Calculated properties

Crystal	Symmetry	Case	Theory	Remark	Result	measured
In₂PdNi₃	I4mm	-	PBEsol	-	calculated E_gap 0.0 eV	-
ordered Ta₀.₅Nb₀.₅P	Pc	-	PBEsol	-	lowest ω_opt(Γ) (< 0 if imaginary) 136.6 cm-1	-
HfSi₃C₃Sn	R3m	-	rev-vdW-DF2	-	near-Fermi-level density of states (DOS, window half-width ≈ 0.2 eV) 0.301 states/eV per atom	-
Li2NiAlO4	C2/m	-	PET-OMat-S (machine-learned potential)	without LO-TO splitting	highest Γ-point phonon frequency 590 cm-1	-
β-magnesium arsenide	-	-	PW91	without LO-TO splitting	highest Γ-point phonon frequency 291 cm-1	-
AlPt₃	Pm3̄m	-	MEAM (force field)	-	mean atomic volume 14 A^3/atom	-
ordered ZrSe₀.₇₅S₀.₂₅	Pm3̄m	-	rev-vdW-DF2	-	bulk modulus B 118 GPa	-
carbon dioxide	C2/c	-	LDA	-	formation energy from the elements -1.1 eV/atom	-
SnCsIBr₂ perovskite	P4/mmm	-	PBE	-	mean atomic volume 44 A^3/atom	-
Mg8S4Se3Te	P3m1	+1.5% biaxial strain in the (0001) plane	LDA	-	harmonic average of the effective mass of holes over crystal directions 0.455 m_e	-
In₈CdNi	C222	-	PET-OMat-S (machine-learned potential)	-	lowest ω_opt(Γ) (< 0 if imaginary) 17.84 cm-1	-
beta-FeB	Pnma	-0.75% biaxial strain in the (001) plane	PBE	-	near-Fermi-level density of states (DOS, window half-width ≈ 0.2 eV) 0.798 states/eV per atom; spin polarisation near the Fermi level -70.91 %; maximum local spin moment 1.245 μ_B; strain energy Es 1.624 meV atom⁻¹; average of the two in-plane principal stresses (tension taken as positive) -3.836 GPa	unstrained FeB (Pnma): ordered moment = 1.1 μB (for Fe, 4 K, magnetisation)
KI	Fm-3m	-1% uniaxial strain along [110]	PBEsol	-	strain energy Es 0.160 meV atom⁻¹; uniaxial normal stress (compression negative) -0.115 GPa	-
Ta₇W	P2/m	-	PET-OMat-S (machine-learned potential)	-	bulk modulus B 195 GPa	-
iron platinum	Pm3̄m	-	PBE	not the ground state	near-Fermi-level density of states (DOS, window half-width ≈ 0.2 eV) 1.362 states/eV per atom; Fermi-surface average of vF 3.176 10⁵ m/s; spin polarisation near the Fermi level -80.02 %; maximum local spin moment 3.041 μ_B	FePt (P4/mmm): ordered moment = 2.8 μB (for Fe)
Al₇Cu	Pmmm	-	PBEsol	-	mean atomic volume 15 A^3/atom	-